DFT (PBEsol) gives ScNiRhSi2 (space group I-4m2, No. 119) an atomic volume of 14 A^3/atom. SG4 gives B2AsN (space group P-4m2, No. 115) (under an applied pressure of 8 GPa) an atomic volume of 9 A^3/atom. GFN1-xTB (tight binding) gives ordered Si0.5Ge0.5 (space group Pmm2, No. 25) an atomic volume of 23 A^3/atom. PET-OMat-S (machine-learned potential) gives ZrNiB4 (space group Cmmm, No. 65) an atomic volume of 9 A^3/atom. When Li2TiO3 (C2/c) is measured, the volume is 8.86 Å³/atom (diffraction). hybrid DFT (HSE06) gives Li2TiO3 (space group Cmmm, No. 65) an atomic volume of 9 A^3/atom. MACE-MPA-0 (machine-learned potential) predicts that BaMg3La2 (space group P4/mmm) has an atomic volume of 34 A^3/atom. r2SCAN+rVV10+SOC gives CaRh2TlSn (space group I4mm, No. 107) (under an applied pressure of 5 GPa) an atomic volume of 21 A^3/atom. DFT (r2SCAN) predicts that HfMoTiN3 (space group P-3m1) has an atomic volume of 10 A^3/atom. optB88-vdW gives WPdNi4 (space group F-43m, No. 216) an atomic volume of 12 A^3/atom. hybrid DFT (HSE06) gives ScCuAg2 (space group P4mm, No. 99) an atomic volume of 17 A^3/atom. hybrid DFT (HSE06) gives ordered AlAs0.2Sb0.8 (space group Cm, No. 8) an atomic volume of 28 A^3/atom. SevenNet-0 (machine-learned potential) predicts that NbW3 (space group Immm, No. 71) has an atomic volume of 17 A^3/atom. DFT (PBEsol) predicts that MgZn2S3 (space group P3m1, No. 156) has an atomic volume of 20 A^3/atom. DFT (PBEsol) gives ordered Sn0.5Si2.5Pb (space group Cm, No. 8) an atomic volume of 26 A^3/atom. HISS predicts that NaCu3O2 (space group P2) has an atomic volume of 15 A^3/atom. Experimentally, CaAl2O4 (P21/c) has a volume of 12.76 Å³/atom (diffraction). SevenNet-0 (machine-learned potential) predicts that calcium ferrite-type CaAl2O4 (space group Pnma, No. 62) has an atomic volume of 10 A^3/atom. DFT (PBEsol) predicts that ZnCd2C3N6 (space group C2/m, No. 12) (under an applied pressure of 16 GPa) has an atomic volume of 10 A^3/atom. DFT (LDA) predicts that W4TiC5 (space group Amm2, No. 38) has an atomic volume of 10 A^3/atom. BEEF-vdW gives V3Zn6Al2Ga (space group C2/m, No. 12) (under an applied pressure of 2 GPa) an atomic volume of 14 A^3/atom. DFT (LDA) gives Ag3SO4F (space group P-43m, No. 215) (uniaxial strain ε = -3% along [110]) an atomic volume of 13 A^3/atom. DFT (PBEsol) predicts that SrCaIr2Fe2Ge4 (space group C222, No. 21) has an atomic volume of 17 A^3/atom. Experiment gives CdSe (P63mc) at ambient pressure a volume of 28.05 Å³/atom (diffraction). r2SCAN+D4 gives wurtzite CdSe (space group P63mc) (at 4 GPa) an atomic volume of 27 A^3/atom. MACE-MPA-0+D3(BJ) (machine-learned potential) predicts that As2SSe2 (space group C2/m, No. 12) has an atomic volume of 24 A^3/atom. SG4 gives MgCd2ZnO4 (space group Amm2, No. 38) an atomic volume of 14 A^3/atom. HISS predicts that Pd2AgSb (space group Fm-3m) has an atomic volume of 17 A^3/atom. In the lab, Mg2SiO4 (Fd-3m) shows a volume of 9.36 Å³/atom (diffraction). OFR2 predicts that ringwoodite (Mg2SiO4) has an atomic volume of 9 A^3/atom. HISS predicts that Ba2AlTe4 (space group P21/m, No. 11) has an atomic volume of 37 A^3/atom. When CuTe (Pmmn) is measured, the volume is 22.45 Å³/atom (diffraction). DFT (LDA) predicts that vulcanite CuTe has an atomic volume of 21 A^3/atom. BLYP predicts that ZrHf3C4 (space group Cmmm) has an atomic volume of 13 A^3/atom. WC predicts that ordered In0.5Ga0.5N (space group P3m1, No. 156) (under an applied pressure of 6 GPa) has an atomic volume of 13 A^3/atom. DFT (PBEsol) predicts that ordered IrAl0.5Ga0.5 (space group Fm-3m, No. 225) has an atomic volume of 14 A^3/atom. DFT (PBEsol) predicts that Ba3SrAu4Sn2 (space group C2) has an atomic volume of 28 A^3/atom.